ordered Sn0.375Si0.125Ge0.5 in P3m1, substitutional antimony impurity at the germanium site (next to 1 Ge and 3 Si), Sb doping level: 25%
functional: PBEsol
length of lattice vector a: 4.374 Å
c-axis lattice parameter: 13.71 Å
⟨dNN⟩ (dopant site, 4-fold coordination): 2.635 Å
per-atom volume change ΔV/V0: 6.662 %

MgDy in Pm-3m
functional: PBE
average DOS within approximately ±0.2 eV of the Fermi level: 6.915 states/eV per atom
avg. Fermi velocity vF: 0.503 10⁵ m/s
DOS spin polarization near EF: -85.84 %
maximum atom-resolved spin moment: 5.543 Bohr magnetons
expt.: ordered moment 6 μB (powder, for Dy, neutron diffraction)

YInGa2Al2N6 in Cm
functional: r2SCAN
calculated band gap: 2.06 eV

Ca2Ir3O8 in R-3m
functional: PBEsol
calculated band gap: 0.00 eV